HSE06 hybrid DFT predicts that strontium zinc oxide in P3121, #152 has a calculated band gap of 3.86 eV. Experiment gives SrZnO2 (Pnma) a band gap of 3.95 eV (nanostructure, optical absorption edge). PBEsol+DMFT gives CrP2 in P-6m2 a maximum dynamically screened moment of a d shell in the paramagnetic state of 0.069 μB and a largest instantaneous d-electron local moment of 1.896 μB. HSE06 hybrid DFT gives Hg3NBr3 in Pm (on the lattice of Hg3NI3) a mean nearest-neighbour (NN) spacing of 2.371 Å. PET-OMAD-S (machine-learned potential) gives CsYSSe in R3m, #160 a cell volume per atom of 29.5 Å3/atom. DFT-LDA gives LaCo2SbAs in Fmm2, #42 a net spin moment of 0.32 μB per atom. GGA-PBEsol predicts that PdSnF6 in R-3m, #166 (remark: doubtful) has a calculated band gap of 0.87 eV. GGA-PBEsol predicts that MnFe2Co3 in P4/mmm, #123 ((110) biaxial strain, ε = +1.2%) (remark: without LO-TO splitting) has a maximum zone-center phonon frequency (no LO-TO splitting) of 296 1/cm. rVV10 predicts that SnCdSe2 in Pmmn, #59 (same cell size and shape as SnZnSe2) has an average DOS within approximately ±0.2 eV of the Fermi level of 0.047 states/eV per atom. r2SCAN meta-GGA predicts that In8P7As in F-43m, #216 has a ΔHf of -0.38 eV per atom. PET-OMAD-S+D3(BJ) (machine-learned potential) predicts that Si3GeS4Se4 in P1 has a cell volume per atom of 22.8 Å3/atom. GGA-PBEsol predicts that BaMgGa2Al in I-4m2, #119 has an elastic modulus C33 of 80.36 GPa, an elastic modulus C44 of 50.43 GPa, an isotropic Poisson ratio (VRH) of 0.203, an aggregate compressional wave velocity VP of 4.613 km s⁻¹, a speed of sound (shear waves, polycrystal) of 2.817 km s⁻¹ and a ΘD (elastic) of 324.8 K. HSE06 hybrid DFT predicts that Bi3Sb2Te in P-3m1, #164 has an average DOS within approximately ±0.2 eV of the Fermi level of 0.524 states/eV per atom.